DFT results

Crystal, Space group, System, experimental value, Method, Bulk modulus [GPa]
LaZrSn, I4/mmm, -, -, DFT-r2SCAN, 66
CaLu2Ag2S5, R3m, -, -, DFT-r2SCAN, 66
Re2P, Pnma, -, bulk modulus 304 GPa (powder), DFT-PBE, 299
TlLaSiS4, P21/m, -, -, r²SCAN+rVV10, 31
Os4PbB4, P42/n, -, -, DFT-PBE, 240
antiperovskite Ca3PbO, Pm-3m, -, -, r²SCAN+rVV10, 60
W3MnB4, Pmm2, -, -, DFT-r2SCAN, 318
Rh2MnGa, Fm-3m, -, -, DFT-r2SCAN, 199
KGdCu2As2, P-3m1, -, -, DFT-r2SCAN, 55
Ti6RhIr, P2/m, NSP calculation, -, DFT-PBE, 154
EuIrSnGe, Cmc21, -, -, DFT-r2SCAN, 75
GdNb3Mo2H4, P4/mmm, -, -, DFT-r2SCAN, 173
BaPb6Ti7O21, P4mm, -, -, r²SCAN+rVV10, 105
CdCrO3(SO4), P-1, -, -, DFT-r2SCAN, 23
gamma′-TiCo3, -, NSP calculation, -, DFT-r2SCAN, 239
Mg3NbB6, R3m, -, -, DFT-r2SCAN, 147
MgV2Rh4Pd5, P4/mmm, -, -, DFT-r2SCAN, 205
EuIrAs, I41md, -, -, DFT-r2SCAN, 108
ErOs3Si2, Imma, -, -, DFT-PBE, 205
Cu2B2O5, P-1, -, -, DFT-r2SCAN, 93
MgCuP, Pnma, -, -, DFT-r2SCAN, 101
CaCo2O4, Pmmn, -, -, r²SCAN+U, 164
LiBePO4 (lithium beryllium phosphate), I-4, -, -, DFT-r2SCAN, 81
EuOs4B4, P42/nmc, -, -, DFT-PBE, 256
CoPd2Be3, P4/mmm, -, -, DFT-r2SCAN, 197
TeO2 (tellurium dioxide), P-421m, -, "TeO2 (paratellurite, P41212): bulk modulus 45 GPa (298 K, adiabatic)", r²SCAN+rVV10, 42
cubic Laves phase PrPt2, -, -, -, DFT-PBE, 150
SbC2F3, Pm, -, -, r²SCAN+rVV10, 51
Li2MgTa2O7, P-1, -, -, DFT-r2SCAN, 104
TiFe2P2, I4/mmm, -, -, DFT-r2SCAN, 223
Cr2Be3B, P63/mmc, NSP calculation, -, DFT-r2SCAN, 232
SnSbAs2, R-3m, -, -, DFT-r2SCAN, 72